| Crystal | Space group | Case | Functional | Remark | Result | experimental value |
|---|---|---|---|---|---|---|
| CaHgGa | P-6m2 | - | r²SCAN | - | density 7.41 g/cm³; energy above competing phases 33 meV/atom; cohesive energy 2.34 eV/atom; states at Fermi level 0.32 per eV per atom | - |
| Th3P2N2 | R-3m | - | r²SCAN | - | share of the lattice thermal conductivity that is tunnelling between modes at 300 K by the Boltzmann equation in r2SCAN 1 %; ratio of the best direction's lattice thermal conductivity to the worst's at 300 K by the Boltzmann equation in r2SCAN 1.96; lattice thermal conductivity in its worst direction at 300 K by the Boltzmann equation in r2SCAN 7.47 W/(m K); mean width of the phonons, as a share of their frequency, at 300 K by the Boltzmann equation in r2SCAN 1.0 %; lattice thermal conductivity in its best direction at 300 K by the Boltzmann equation in r2SCAN 14.66 W/(m K); free path beyond which half of the heat is carried at 300 K by the Boltzmann equation in r2SCAN 66.0 nm | - |
| PdBaSb3 | No. 221 | wavelength: 532, thickness: 10 | PBEsol | - | chroma C* 17; share of sunlight that a flat surface absorbs 33 %; transmittance of daylight through a film 10 nm thick 41 %; width of the hyperbolic range of photon energy 0.00 eV; contrast of the reflectance between polarisations at 532 nm 0 points | - |
| LiBeSb | F-43m | - | HSE06 | - | calculated least direct gap 2.62 eV | - |
| BiYTe | No. 129 | - | PBEsol | - | energy of formation -1.07 eV per atom | - |
| Ga5GeP3S | No. 20 | - | r²SCAN | - | net moment 0.00 μB per atom | - |
| Mo2PbTl2O8 | No. 166 | - | r²SCAN | - | mean electron mass 1.94 electron masses | - |
| CdBaS2 | No. 62 | - | r²SCAN | - | volume 27.3 Å³ per atom | volume 26.38 Å³/atom (diffraction) |
| AlAgGeSe4 | No. 82 | - | HSE06 | - | calculated band gap 2.50 eV | AlAgGeSe4 (phase not stated): optical gap 2.02 eV (298 K) |
| ThLa2 | No. 186 | - | linear response in PBEsol | - | electron-phonon coupling λ 1.16 | - |
| AgMg2La6 | No. 189 | - | r²SCAN | - | density 5.66 g/cm³; cohesive energy 3.40 eV/atom | - |
| LiAs | No. 19 | - | r²SCAN | - | energy of formation -0.56 eV per atom | - |
| SbSeBr | No. 62 | - | r2SCAN with independent particles and HSE06's gap | - | limiting solar efficiency of a film 50 nm thick 8.6 % | - |
| Ir2Lu2Te | No. 166 | - | r²SCAN | - | net moment 0.00 μB per atom | - |
| HoZnCH | No. 129 | - | r²SCAN | 4f moments left out | net moment 0.00 μB per atom | - |
| TaSn2AlO6 | No. 163 | - | r²SCAN | - | mean electron mass 1.17 electron masses | - |